MgZn3S3Se (P3m1) was studied in HSE06, where its computed minimum direct band gap equals 2.815 eV.

Within RS-DDH, trigonal potassium hexachlorotitanate (K<sub>2</sub>TiCl<sub>6</sub>) (#164) is found to have a computed minimum direct band gap of 4.562 eV.

cubic NaBaLaWO<sub>6</sub> (#216) was studied in HSE06, where its computed minimum direct band gap equals 3.956 eV.

monoclinic OsRuFe<sub>2</sub>P<sub>8</sub> (#12) (+2% strain along the [001] axis, no transverse cell relaxation) was studied in HSE06, where its computed minimum direct band gap equals 1.531 eV, its strain energy equals 8.349 meV/atom and its uniaxial stress (tension positive) equals 9.734 GPa.

low-pressure magnesium boron nitride was studied in HSE06, where its computed minimum direct band gap equals 2.591 eV.

trigonal hafnium tungstate (HfW<sub>2</sub>O<sub>8</sub>) (#164) ((0001) biaxial strain, ε = +0.8%) was studied in LDA+SOC, where its computed minimum direct band gap equals 3.510 eV.

Within r2SCAN, hexagonal KSrSb (#194) is found to have a computed minimum direct band gap of 1.033 eV.

Measurements on FeAsS (P21/c) find a band gap of 0.78 eV. Within TPSSh, arsenopyrite iron sulfarsenide is found to have a computed minimum direct band gap of 1.512 eV.

orthorhombic Sr<sub>2</sub>HfTe<sub>4</sub> (#55) was studied in RS-DDH+SOC, where its computed minimum direct band gap equals 0.929 eV.

Within DD-RSH-CAM, cubic Cs<sub>2</sub>RbScF<sub>6</sub> (#225) (at the lattice parameters of Cs<sub>2</sub>RbAlF<sub>6</sub>) is found to have a computed minimum direct band gap of 13.23 eV.

tetragonal Al<sub>3</sub>NAs<sub>2</sub> (#119) (under 8 GPa pressure) was studied in HSEsol, where its computed minimum direct band gap equals 1.164 eV.

Within TASK, cubic Fr<sub>2</sub>LuAgBr<sub>6</sub> (#225) (-1.5% [110] uniaxial strain) is found to have a computed minimum direct band gap of 5.068 eV.

tetragonal BaCu<sub>2</sub>O<sub>2</sub> (#141) (under 9 GPa pressure) was studied in PBEsol, where its computed minimum direct band gap equals 1.345 eV.

Within HSE06, monoclinic ordered Ga<sub>0.5</sub>Al<sub>0.5</sub>As (#10) (at the lattice parameters of GaAlP<sub>2</sub>) is found to have a computed minimum direct band gap of 0.628 eV.

Within HSE06, tetragonal In<sub>6</sub>ZnGeN<sub>8</sub> (#111) (at the lattice parameters of Sc<sub>6</sub>ZnGeN<sub>8</sub>) is found to have a computed minimum direct band gap of 0.909 eV.

triclinic C<sub>6</sub>H<sub>4</sub>ClNO<sub>2</sub> (#1) (under 3 GPa pressure) was studied in HSE06+D3(BJ), where its computed minimum direct band gap equals 4.308 eV.

Within SCAN, cubic LiScC (#216) (+2% [111] uniaxial strain) is found to have a computed minimum direct band gap of 1.183 eV.

Within HSE06, tetragonal ordered Mg<sub>0.5</sub>Hg<sub>0.5</sub>S (#115) (-1% [100] uniaxial strain) is found to have a computed minimum direct band gap of 1.956 eV.

Within revTPSS, Ga3BP4 (P-4m2) is found to have a computed minimum direct band gap of 0.660 eV.

Within evGW0@PBEsol, 3R-MoSSe (R3m) is found to have a computed minimum direct band gap of 2.022 eV.

In experiments on Nb2O5 (orthorhombic, Pbam), the band gap is 3.5 eV. Within evGW@r2SCAN, R-niobium(V) oxide (#12) is found to have a computed minimum direct band gap of 5.197 eV.

Within HSE06, monoclinic Pb<sub>4</sub>Cd<sub>2</sub>S<sub>3</sub>Se<sub>3</sub> (#12) is found to have a computed minimum direct band gap of 1.201 eV.

tetragonal InB<sub>4</sub>PSb<sub>4</sub> (#82) was studied in HSE06, where its computed minimum direct band gap equals 1.718 eV.

orthorhombic ordered Cd<sub>0.5</sub>Zn<sub>0.5</sub>S (#26) was studied in evGW@r2SCAN, where its computed minimum direct band gap equals 3.113 eV.

Within PBEsol, cubic LiTiPtGa (#216) is found to have a computed minimum direct band gap of 1.538 eV.

Within PBEsol, monoclinic calcium metaniobate (CaNb<sub>2</sub>O<sub>6</sub>) (#12) ((001) biaxial strain, ε = +0.5%) is found to have a computed minimum direct band gap of 3.653 eV.

NaLiTeO4 (I-4) (+2.4% uniaxial strain along [110]) was studied in B3LYP, where its computed minimum direct band gap equals 5.082 eV, its strain energy equals 0.710 meV/atom and its uniaxial stress (tension positive) equals 0.573 GPa.

Within mBJ, rhombohedral CdIn<sub>2</sub>GeO<sub>6</sub> (#148) is found to have a computed minimum direct band gap of 3.088 eV.

trigonal Sc<sub>2</sub>AlF<sub>9</sub> (#164) ((0001) biaxial strain, ε = -2.4%) was studied in HSE06, where its computed minimum direct band gap equals 9.069 eV, its strain energy equals 6.981 meV/atom and its mean in-plane stress (negative in compression) equals -2.917 GPa.

When Cu2GeS3 (Cc) is measured, the band gap is 1.59 eV (exciton photoluminescence). orthorhombic copper germanium sulfide (Cu<sub>2</sub>GeS<sub>3</sub>) (#44) was studied in HSE06 (remark: doubtful), where its computed minimum direct band gap equals 0.749 eV.

Within WC, Cs2RbKF4 (P2/m) (on the lattice of Cs2RbTlF4) is found to have a computed minimum direct band gap of 5.416 eV.

As measured, ThO2 (fluorite (cubic), Fm-3m) at ambient pressure has a band gap of 5.4 eV (single crystal, spectroscopic ellipsometry). Within DD-RSH-CAM, fluorite thoria (under 12 GPa pressure) is found to have a computed minimum direct band gap of 7.546 eV.